Computed values

- PbSnO2 (P4mm, tetragonal), +3.6% biaxial strain in the (001) plane, other dimensions held: rev-vdW-DF2 mean nearest-neighbour (NN) spacing 2.300 Å, smallest first-neighbour distance of lead 2.388 Å, longest Pb bond length in the first coordination shell 2.388 Å
- Cu4In3GaO8 (P2/m, monoclinic): PBE (remark: doubtful: the gap is so narrow that the bands may be inverted) hole effective mass (harmonic mean over directions) 1.330 mₑ
- Ti (Im-3m): PBE cell volume per atom 17.3 Å3/atom; vs experiment: volume 17.68 Å³/atom (298 K, diffraction)
- GeWO5 (I4mm, tetragonal): MACE-MPA-0 (machine-learned potential) cell volume per atom 16.7 Å3/atom
- SiGe (P-3m1, trigonal): PET-MAD-S 1.6 (machine-learned potential) cell volume per atom 21.4 Å3/atom
- Ga3AlN4 (Pm, monoclinic), +2.4% uniaxial strain along [010], other dimensions held: PBEsol mean nearest-neighbour (NN) spacing 1.932 Å, smallest first-neighbour distance of nitrogen 1.906 Å, longest N bond length in the first coordination shell 1.972 Å
- antifluorite Na2Se (Fm-3m, cubic): GW (G₀W₀@PBE) computed E_gap 3.46 eV
- Ti3VO8 (P-4m2): LDA+U largest single-site spin moment (m_max) 1.098 Bohr magnetons
- antifluorite Li2Se: PBE+D4 effective mass of electrons 0.37 mₑ
- CaCo3Mn4O12 (Im-3, cubic): PBE+U cell volume per atom 10.2 Å3/atom
- ScInGeO (R-3m, rhombohedral): LDA (remark: doubtful: it includes the strain energy of another functional's geometry) formation energy from the elements -1.19 eV per atom
- PbZn4SeTe4 (R3m, rhombohedral): r2SCAN hole effective mass (harmonic mean over directions) 0.345 mₑ